PtCu3 [P4/mmm, tetragonal] by DFT-PBEsol -> volume 12 A^3/atom
Co4B3 [C2/c, monoclinic], pressure: 5 GPa by CHGNet 0.3.0 (machine-learned potential) -> volume 8 A^3/atom
delta′-NbN [P63/mmc], at 5 GPa by vdW-DF-cx -> volume 10 A^3/atom [experiment: NbN (P63/mmc) at ambient pressure: volume = 10.55 Å³/atom (diffraction)]
GaAlP2 [P3m1], at 1 GPa by PW91 -> volume 21 A^3/atom
lanthanum gallate [P6_3/mmc, hexagonal], pressure: 3 GPa by DFT-PBEsol -> volume 14 A^3/atom [experiment: LaGaO3 (Pnma) at ambient pressure: volume = 11.74 Å³/atom (diffraction)]
cubic perovskite YAlO3 [Pm-3m], at 10 GPa by DFT-PBE -> volume 10 A^3/atom [experiment: YAlO3 (P63/mmc) at ambient pressure: volume = 12.34 Å³/atom (diffraction)]
B5NP4 [Cm], -2% uniaxial strain along [010] by GFN1-xTB (tight binding) -> volume 10 A^3/atom
Zn4ZrSb2As2 [P4/mmm], -1.5% biaxial strain in the (001) plane by DFT-r2SCAN -> volume 22 A^3/atom
SiGe [P-6m2], -1.5% biaxial strain in the (10-10) plane by DFT (LDA) -> volume 20 A^3/atom
Zn6SeTe5 [P3m1] by MACE-MPA-0 (machine-learned potential) -> volume 29 A^3/atom
MgSnGe2O7 [C2, monoclinic] by DFT-PBEsol -> volume 12 A^3/atom
Sr2Hg4CdIn [R-3m, rhombohedral], uniaxial strain ε = +0.8% along [1-100] by DFT-PBEsol -> volume 25 A^3/atom
rhodochrosite (MnCO3) [R-3c] by DFT-PBEsol -> volume 10 A^3/atom [experiment: volume = 10.29 Å³/atom (295 K, diffraction)]
FeCoTe2 [Imm2, orthorhombic] by DFT-PBEsol -> volume 17 A^3/atom
NbMo3S8 [Pmm2, orthorhombic], (010) plane strained biaxially by +1.2% by GFN1-xTB (tight binding) (remark: doubtful: it relaxed to a cell whose proportions differ from the given one's by over 8%) -> volume 18 A^3/atom
ordered Zr0.5Ti0.5O2 [C2/m, monoclinic], (010) plane strained biaxially by -0.75% by PET-OMat-S (machine-learned potential) -> volume 14 A^3/atom